Task: estimate the PBEsol result for anti-NiAs-type NbN.
Answer: volume 10.4 Å³ per atom
As measured, it has a volume of 10.55 Å³/atom (diffraction).